Calculated properties

When C10H22Cl4Se2Sn [C2/c] (at 2 GPa) is calculated with rVV10, the average volume per atom is 10.1 Å^3/atom. Measurements on C10H22Cl4Se2Sn (C2/c) at ambient pressure find a volume of 11.67 Å³/atom (120 K, diffraction).
When NbRu5Ge4 [P4/mmm] is calculated with LDA, the average volume per atom is 13.7 Å^3/atom.
When cubic Hf4BC3 [Pm-3m] (+2.4% [111] uniaxial strain) is calculated with MS2, the average volume per atom is 12.8 Å^3/atom.
We ran PBEsol on Nb2MoAs6 [C222] and found that its average volume per atom is 16.5 Å^3/atom.
We ran PET-OMat-S (machine-learned potential) on cubic CaSiO3 perovskite [Pm-3m] and found that its average volume per atom is 9.4 Å^3/atom. As measured, CaSiO3 (P-1) has a volume of 13.36 Å³/atom (diffraction).
We ran PBEsol on monoclinic Mg5S2SeTe2 [C2/m] and found that its average volume per atom is 21.3 Å^3/atom.
When monoclinic Al4Ir6Rh3Ag3 [Cm] (pressure: 8 GPa) is calculated with PET-OMAD-S (machine-learned potential), the average volume per atom is 13.9 Å^3/atom.
When LaScO2Se [Cmcm] is calculated with HSE06, the average volume per atom is 18.0 Å^3/atom.
When tetragonal Fe4NbHf3 [P4/mmm] is calculated with SevenNet-l3i5 (machine-learned potential), the average volume per atom is 15.1 Å^3/atom.
We ran rVV10 on triclinic C4H5Br3O3 [P-1] (pressure: 6 GPa) and found that its average volume per atom is 10.8 Å^3/atom.
When NbW3S3Se5 [P3m1] (at 3 GPa) is calculated with r2SCAN+D3(BJ), the average volume per atom is 18.8 Å^3/atom.
We ran PBEsol on orthorhombic B7N3P3As [Imm2] (+1.6% [001] uniaxial strain) and found that its average volume per atom is 9.3 Å^3/atom.